WSn3Se3Te5 in P3m1 by rev-vdW-DF2 -> density 7.165 g/cm³, mean distance to the nearest neighbour 2.877 Å, lattice constant a 3.759 Å, lattice constant c 26.80 Å, mean distance from the Sn site to its 6 nearest neighbours 2.938 Å
rhombohedral MgI2 in R-3m by PET-MAD-S 1.6+D3(BJ) (machine-learned potential) -> elastic constant C44 6.01 GPa, Poisson's ratio (Hill average) 0.239
RuO2 in Fm-3m by PBEsol -> volume 9.1 Å³ per atom; vs observed: RuO2 (P42/mnm): volume 10.46 Å³/atom (diffraction)
orthorhombic Sn2ZrTiO6 in Amm2, ε_biax = -0.75% in the (001) plane by r2SCAN -> longest distance from Sn to its first shell of neighbours 2.544 Å, strain normal to the (001) plane 0.791 %
monoclinic Sc3In2N5 in C2/m, under uniaxial strain of -1.5% in the [001] direction by PBE -> energy relative to the unstrained cell 2.960 meV/atom, uniaxial stress, positive in tension -5.001 GPa
trigonal GaAlN2 in P3m1, P3m1 site ordering, fraction of unlike pairs = 50% by PBE -> energy relative to the P3m1 order with 25% unlike pairs 1.140 meV/atom
KNaAl2Te4 in I422 by vdW-DF-cx -> elastic constant C33 72.50 GPa, elastic constant C44 15.51 GPa, Poisson's ratio (Hill average) 0.248, longitudinal speed of sound in a polycrystal 3.224 km/s, transverse speed of sound in a polycrystal 1.866 km/s, elastic Debye temperature 197.6 K
K2Li2AsBr in R3m by r2SCAN -> volume 33.6 Å³ per atom
MgAgB2 in P-6m2, at 6 GPa by r2SCAN -> volume 12.0 Å³ per atom
Sr2ZrTaO6 in P4/mmm by r2SCAN+rVV10 (remark: doubtful: it includes the strain energy of another functional's geometry) -> formation energy -3.42 eV per atom
rhombohedral GeGaSbTe4 in R3m by rVV10 -> density 6.104 g/cm³, mean distance to the nearest neighbour 2.924 Å, lattice constant a 4.186 Å, lattice constant c 41.65 Å, mean distance from the Ga site to its 6 nearest neighbours 2.991 Å
monoclinic ZrTi2FeNi2 in P2_1/m, ε_biax = +2% in the (001) plane by PBEsol -> longest distance from Fe to its first shell of neighbours 3.055 Å, strain normal to the (001) plane -2.120 %